DFT (PBEsol) predicts that CsAgAu2Se2 (space group C2/c) has an orientationally averaged effective hole mass (harmonic average) of 0.420 m0 and an energy measured from that of the C2/m ordering with an unlike-pair fraction of 67% of 1.493 meV atom⁻¹.
SevenNet-l3i5 (machine-learned potential) gives IrSi (space group Pm-3m) (on the lattice of CoSi) a single-crystal elastic constant C11 of 842.3 GPa, a single-crystal elastic constant C12 of 949.2 GPa and a single-crystal elastic constant C44 of 123.9 GPa.
r2SCAN meta-GGA predicts that Sc$_{6}$IrCo (space group #139) has a net spin moment of 0.07 μB/atom.
PET-MAD-S 1.6 (machine-learned potential) gives TiW$_{2}$Cu (space group #99) a polycrystalline shear modulus in the Voigt-Reuss-Hill approximation of 86.09 GPa, a Hill-averaged Young's modulus of 223.5 GPa, a single-crystal elastic constant C11 of 286.6 GPa, a single-crystal elastic constant C12 of 145.4 GPa, a single-crystal elastic constant C13 of 131.6 GPa and a single-crystal elastic constant C33 of 272.0 GPa.
MACE-MPA-0 (machine-learned potential) predicts that Cs3NbO8 (space group I-42m) has a volume of 20.0 A^3/atom.
WC gives Ga$_{2}$Mg$_{5}$Bi (space group #139) a DOS within ~0.2 eV of E$_{F}$ of 0.411 states/eV per atom.
r2SCAN+rVV10 gives Pt$_{7}$Ge$_{2}$Si$_{2}$ (space group #156) (on the lattice of Ir7Ge2Si2) a DOS within ~0.4 eV of E$_{F}$ of 0.311 states/eV per atom.
In experiments on BaVAs2O8 (P21/c) at ambient pressure, the volume is 13.99 Å³/atom (diffraction). DFT (PBEsol) predicts that BaVAs$_{2}$O$_{8}$ (space group #12) (at 5 GPa) has a volume of 13.1 A^3/atom.
HSE06 hybrid DFT gives Sr$_{4}$MgSe$_{5}$ (space group #139) a calculated direct band gap of 2.892 eV.
AM05 predicts that Sc3Ti5P8 (space group R-3m) has a calculated E$_{g}$ of 0.00 eV.
LAK gives TiMoGe (space group #62) (at 2.5 GPa) a DOS within ~0.4 eV of E$_{F}$ of 0.462 states/eV per atom.
DFT (PBEsol) predicts that Zn$_{2}$Cd$_{3}$SSe$_{4}$ (space group #44) (remark: doubtful) has an average electronic part of the relative permittivity of 7.639 and a static refractive index n(0) averaged over directions of 2.764.